Calculated properties

Formula; Space group; System; Method; Remark; Result; observed
ordered Ga0.5Al0.5N; Pmmn; -2% equibiaxial strain in (100); evGW0@PBEsol; -; calculated band gap 3.8 eV; -
scandium monosulfide; P-6m2; -; optB88-vdW; -; cell volume per atom 18 Å3/atom; ScS (Fm-3m): volume = 17.23 Å³/atom (diffraction)
KCl2F; P4/mmm; -; PBEsol; doubtful; reciprocal of the direction-averaged inverse hole effective mass 2.079 mₑ; -
hexagonal cadmium selenide; -; -; HSE06; -; calculated band gap 1.6 eV; band gap = 1.74 eV (α, 298 K)
Sc2S3; Immm; on the lattice of Sc2Se3; revPBE0; -; calculated band gap 3.2 eV; unstrained Sc2S3 (Fddd): band gap = 2.53 eV (powder, diffuse reflection spectroscopy)
ScHfGe4; Pm; -; HSE12s; -; calculated band gap 0.0 eV; -
RbAgH2I4; I222; -; PBEsol; -; cell volume per atom 33 Å3/atom; -
In3SbSe2; I4/mmm; -; PBEsol; -; cell volume per atom 25 Å3/atom; -